Simulation summary

- ordered Hf0.25Zr0.75SO in Cmmm: DFT-LDA calculated bandgap 0.0 eV
- ordered Mg0.75Zn0.25O in P3m1, -1.5% (11-20) biaxial strain: PBE0 calculated bandgap 4.7 eV
- ordered AlP0.5As0.25Sb0.25 in Pmm2, uniaxially strained by -1% along [010]: DFT-LDA calculated bandgap 0.4 eV
- Sn3SSe5, sheet: SCAN calculated bandgap 1.0 eV
- BrCu2N in C2: TPSS calculated bandgap 0.0 eV
- Cd3Se2Te in P3m1, +3% biaxial strain parallel to (0001), zero out-of-plane strain: DFT-LDA calculated bandgap 0.0 eV
- chalcopyrite copper indium selenide in I-42d, +1.5% biaxial strain parallel to (001), zero out-of-plane strain: r²SCAN calculated bandgap 0.0 eV; vs expt.: unstrained CuInSe2 (chalcopyrite, I-42d): band gap 1.01 eV (300 K)
- AuGeNi2 in Fm-3m: GGA-PBEsol calculated bandgap 0.0 eV
- Al4MgO8Pb in F-43m: PBE0@PBE calculated bandgap 3.9 eV
- ordered Ta0.8Nb0.2C in I4/mmm: r²SCAN calculated bandgap 0.0 eV
- 1T-vanadium(IV) sulfide, lattice fixed to that of VSe2: DFT-LDA calculated bandgap 0.0 eV
- As2Sb2Zn4Zr in P4/mmm: GGA-PBE calculated bandgap 0.0 eV
- S8SnTi2Zr in C2/m, uniaxially strained by -1.5% along [100]: PBE+D3(BJ) calculated bandgap 0.0 eV
- Li2TiWO6 in R3: r²SCAN calculated bandgap 3.3 eV
- Al2BN3 in P6_3mc: HSE06@PBE calculated bandgap 5.6 eV
- ordered Ga0.25Al0.75As0.25Sb0.75 in Cm: HSE06@PBE calculated bandgap 1.1 eV
- Si4TaTi2Zr in Pmm2: GGA-PBEsol calculated bandgap 0.0 eV
- β-carborundum, -0.5% (001) biaxial strain: DFT-LDA calculated bandgap 1.3 eV; vs expt.: unstrained SiC (3C, F-43m): band gap 2.36 eV (300 K)
- BaFe2LaO6 in Fm-3m, uniaxially strained by -1% along [111]: GGA-PBEsol calculated bandgap 0.0 eV
- Li2ZrN2 (lithium zirconium nitride) in P-3m1, uniaxially strained by -1.5% along [11-20]: GLLB-SC calculated bandgap 3.3 eV
- GeS (germanium(II) sulfide) in R3m, +1.5% (0001) biaxial strain: GW (G0W0@PBE) (remark: doubtful: the step to a band edge, which was taken from another method's bands, may not hold here) calculated bandgap 0.2 eV; vs expt.: unstrained GeS (Pnma): band gap 1.59 eV (single crystal, room-temperature absorption)
- NaCl-type tin monotelluride: HSE calculated bandgap 0.3 eV; vs expt.: band gap 0.18 eV
- ordered Ga0.5Al0.5N in P3m1, +1.6% biaxial strain parallel to (0001), zero out-of-plane strain: r²SCAN calculated bandgap 2.9 eV
- BiSbSe3 in Cm: HSE (remark: doubtful: the step to a band edge, which was taken from another method's bands, may not hold here) calculated bandgap 0.5 eV
- WMoSe4 in Pmma: HSE06@PBE calculated bandgap 1.3 eV; vs expt.: Mo0.5W0.5Se2 (monolayer, P63/mmc): optical gap 1.63 eV (monolayer, 12 K, photoluminescence)
- CuPt-ordered GaP0.5As0.5 in R3m: GW (G0W0@PBE) calculated bandgap 1.8 eV; vs expt.: GaP0.5As0.5 (alloy, F-43m): band gap 2.0 eV (300 K)
- rock-salt BaTe in Fm-3m: PW91 calculated bandgap 1.5 eV
- GaAlO3 in R3c, on the lattice of InAlO3: HSE calculated bandgap 4.4 eV; vs expt.: GaAlO3 (alloy, R-3c): band gap 6.45 eV (film, XPS energy-loss onset)
- O12Sb5Sc in R-3m: optB88-vdW calculated bandgap 3.0 eV
- WVS3Se in P3m1, +3% uniaxial strain along [11-20]: PBE+D3(BJ) calculated bandgap 0.0 eV
- Br6Cu2Mn, two-dimensional crystal, +3% equibiaxial in-plane strain: GGA-PBE (remark: doubtful: the gap is so narrow that the bands may be crossed or inverted) calculated bandgap 0.1 eV
- In3O6Sc in R3: HSE calculated bandgap 3.5 eV